Calculated properties

When a nanosheet of BiSbSe3 (ε_biax = -1.2% in plane) is calculated with DFT-PBEsol, the ionization potential is 5.71 eV.
We ran DFT-r2SCAN on Hf2O8TiV [C2/m, no. 12] (remark: doubtful: it includes the strain energy of another functional's geometry) and found that its ΔHf is -3.40 eV/atom.
When Janus SSeSn (+1.5% (0001) biaxial strain) is calculated with PET-MAD-S 1.6+D3(BJ) (machine-learned potential), the min. optical phonon freq. at Γ (imag. as negative) is 140.6 1/cm.
When Au2P3 [C2/m] (-0.8% uniaxial strain along [010]) is calculated with PET-MAD-S 1.6 (machine-learned potential), the average volume per atom is 19.1 Å3/atom. Experimentally, unstrained Au2P3 (C2/m) has a volume of 18.77 Å³/atom (diffraction).
When SbSc3Se3Te3 [Cm, no. 8] is calculated with SevenNet-l3i5 (machine-learned potential), the ΔHf is -1.11 eV/atom.
When AgIO4 [I-42m, no. 121] is calculated with MACE-MPA-0+D3(BJ) (machine-learned potential), the ΔHf is -0.35 eV/atom.
When Ge2MoPd [P21, no. 4] is calculated with PET-OMat-S (machine-learned potential) (remark: without LO-TO splitting), the maximum zone-center phonon frequency (no LO-TO splitting) is 268 1/cm.
We ran PET-OMAD-S (machine-learned potential) on TiW [Cmmm, no. 65] (+1% (010) biaxial strain) and found that its average volume per atom is 15.7 Å3/atom.